Simulation summary

Crystal; Space group; Case; Theory; Remark; Result; measured
BeGeN2; Pna2_1; -; HSE06; -; calculated band gap 5.10 eV; BeGeN2 (Pmc21): band gap = 4.9 eV (powder, diffuse reflectance)
Ba2GdCu3O6; P4/mmm; -; Boltzmann equation in r²SCAN+U; without scattering by spins; "ratio of the best direction's lattice thermal conductivity to the worst's at 300 K by the Boltzmann equation in r2SCAN+U 2.51; lattice thermal conductivity in its worst direction at 300 K by the Boltzmann equation in r2SCAN+U 2.04 W/(m K); mean lattice thermal conductivity in r2SCAN+U at 300 K 4.10 W/(m K)"; -
Al2SrS4; Cccm; -; a photodiode's simulation (drift-diffusion, with HSE06's gap and AMSET on r²SCAN's bands); -; "photodiode bandwidth 4.08 GHz; bandwidth-efficiency product 4.08 GHz; saturation current density 534.1 A/cm²; quantum efficiency at 213 nm 100 %"; -
GaVTiN; P6_3mc; (10-10) surface plane; PBEsol; -; surface energy 1.81 J/m²; -
SrLaFeSnO6; Pc; -; HSE06, on the structure from r²SCAN+U; -; electronic permittivity 4.45; -
InKTe2; I4/mcm; temperature: 300, mass of: K, mass: 85.5; Boltzmann equation in r²SCAN+rVV10, with K's mass set to 85.5; -; "share of the lattice thermal conductivity that is tunnelling between modes at 300 K by the Boltzmann equation in r2SCAN, with one element's mass changed 5.00 %; share of the heat-carrying phonons' scattering that is by four-phonon collisions at 300 K by the Boltzmann equation in r2SCAN, with one element's mass changed 16.0 %; free path beyond which half of the heat is carried at 300 K by the Boltzmann equation in r2SCAN, with one element's mass changed 14.5 nm; lattice thermal conductivity along a at 300 K by the Boltzmann equation in r2SCAN, with one element's mass changed 0.91 W/(m K); lattice thermal conductivity along b at 300 K by the Boltzmann equation in r2SCAN, with one element's mass changed 0.91 W/(m K); lattice thermal conductivity along c at 300 K by the Boltzmann equation in r2SCAN, with one element's mass changed 2.26 W/(m K)"; -
chalcopyrite ZnSiP2; I-42d; -; an optimally tuned hybrid (PBE-based); -; "tuned share of exact exchange at short range 23.5 %; spread of the Wannier function that it's tuned on 2.97 Å²"; -
In2IrLa; Cmcm; -; r2SCAN; -; bulk modulus 90 GPa; -